First-principles data

Crystal  Symmetry  Case  measured  Functional  Remark  Result
anti-rutile Ti2N  -  +1% biaxial strain in the (001) plane  -  SCAN  -  computed bandgap 0.0 eV
tetragonal TaVO4 (tantalum vanadium oxide)  P-421m  -  -  PET-OMat-S (machine-learned potential)  -  VRH shear modulus G 87.40 GPa; Young's modulus E in the Hill approximation 230.2 GPa; stiffness matrix element C11 277.6 GPa; stiffness matrix element C12 188.5 GPa; stiffness matrix element C13 144.4 GPa; stiffness matrix element C33 377.6 GPa
trigonal PbTi2SiO8  P3m1  at 1 GPa  -  DFT-PBEsol  -  computed bandgap 1.7 eV
tetragonal VO2 (vanadium oxide)  I4/mmm  +2% uniaxial strain along [001]  unstrained VO2 (P21/c): volume = 9.79 Å³/atom (diffraction)  DFT-PBEsol  -  mean atomic volume 23 Å³/atom
tetragonal In2NiSn intermetallic  P4/mmm  -  -  DFT-PBE  -  formation energy from the elements 0.0 eV per atom
tetragonal ordered CeSn0.5Si0.5O4  I-4m2  +2% biaxial strain in the (110) plane, other dimensions held  -  SevenNet-0 (machine-learned potential)  without LO-TO splitting  highest Γ-point phonon frequency 782 cm^-1
orthorhombic InGaAsBi  Pmm2  -  -  LDA (VWN)  -  computed bandgap 0.0 eV
tetragonal GeS2  P42/nmc  -4.5% biaxial strain in the (001) plane, other dimensions held  unstrained GeS2 (amorphous): refractive index = 2.2 (at 589 nm)  PBE+D3(BJ)  -  lowest zone-center optical phonon frequency (negative if imaginary) 46.90 cm^-1; average high-frequency dielectric constant 6.682; direction-averaged n(0) 2.585